DFT results

compound; symmetry; case; functional; remark; result; measured
triclinic Cs₄Te₃S₃; P1, No. 1; (011̄) face; r2SCAN+rVV10; -; surface energy per unit area 0.3 J m⁻²; -
tetragonal K₂OsO₂F₄; I4/mmm, No. 139; -; r2SCAN+rVV10; -; "highest Γ-point phonon frequency without LO–TO splitting 956 1/cm; strength of the most intense infrared absorption line normalised to the summed strength of all lines 34 %; integrated molar absorption coefficient of the strongest IR line 624 km/mol per formula unit; total IR intensity per unit volume 13.51 km/mol per Å³"; -
trigonal LiScS₂; P3m1, No. 156; -; r2SCAN+rVV10; -; average volume per atom 19 Å3/atom; -
LiAl2TaN4; Pmn21; -; r2SCAN; -; bulk modulus 142 GPa; -
BaIr2Be2; Fddd; -; r2SCAN; -; average volume per atom 18 Å3/atom; -
In2SnSb2Te2; R-3m; no spin; r2SCAN; -; E_form -0.2 eV per atom; -
monoclinic Bi₄Ni₂O₉; P2₁/c, No. 14; -; r2SCAN; -; average volume per atom 13 Å3/atom; -
hexagonal ScTi₂B₆; P6/mmm, No. 191; spin-orbit: if heavy; phonons alone in r2SCAN, at 300 K; -; "r2SCAN electron-phonon resistivity at 300 K, SOC-corrected where applicable 7.88 μΩ-cm; conduction-electron mean free path at 300 K calculated with r2SCAN plus any correction for spin-orbit interaction 23.0 nm"; -
trigonal Mg₁₀Ni₉O₂₁; P3̄c1, No. 165; -; r2SCAN+U; the magnetic order is undecided; "largest atomic magnetic moment 1.68 μB; net magnetization 0.31 T; E(lowest non-FM order) − E(FM) -31.8 meV per magnetic atom"; -
GeSbSe3; R-3; -; HSE06+D3; -; calculated Eg 0.4 eV; -
hexagonal Rh₃AlBi₂; P6̄2m, No. 189; spin-orbit: if heavy; the bands' velocities (r2SCAN, with PBEsol's spin-orbit correction); -; unscreened free-carrier plasma energy (r2SCAN meta-GGA, any SOC correction included) 4.64 eV; -
IrAlSi6; R-3m; -; r2SCAN; -; bulk modulus 107 GPa; -
ε-Cu3Sn; Pmmn; -; r2SCAN; -; "shear modulus 45 GPa; elastic modulus 121 GPa"; shear modulus = 46.7 GPa (ultrasonic pulse-echo), Young's modulus = 108.3 GPa (293 K, static compression test)
Tm5Pb3Ge; P63/mcm; -; isotropic Eliashberg theory in r2SCAN; -; isotropic Eliashberg Tc (r2SCAN) 0.4 K; -
monoclinic Po₂Te₃; C2/m, No. 12; (100) face; r2SCAN+rVV10; -; surface energy per unit area 0.3 J m⁻²; -
monoclinic YScTe₂Se₂; C2/c, No. 15; -; r2SCAN; -; "shear modulus 22 GPa; elastic modulus 56 GPa"; -
orthorhombic WRe₃Co; Amm2, No. 38; -; r2SCAN; -; magnetization M 0.0 Bohr magnetons per atom; -
orthorhombic BeGa₂O₄; Pnma, No. 62; -; HSE06; -; calculated Eg 5.4 eV; -
RbZnAuTe2; Cmme; -; HSE06; -; calculated Eg 2.2 eV; -
tetragonal LiBaMgGaS₄; I4̄, No. 82; -; r2SCAN; -; E_form -1.6 eV per atom; -
trigonal Lu₅Zr₂TiN₈; P3̄m1, No. 164; (101̄5) face; r2SCAN; -; surface energy per unit area 1.5 J m⁻²; -
NiBeP; Pnma; (100) surface, no spin; r2SCAN; -; surface energy per unit area 0.2 J m⁻²; -
tetragonal ZnBe₃O₄; I4̄2m, No. 121; -; r2SCAN; -; "ρ_calc 4.10 g/cm³; energy relative to the most stable decomposition products 83 meV/atom; crystal binding energy relative to isolated atoms 5.59 eV per atom"; -
tetragonal BeAs₂O₆; P4₂/mnm, No. 136; -; r2SCAN; -; "shear modulus 144 GPa; elastic modulus 356 GPa"; -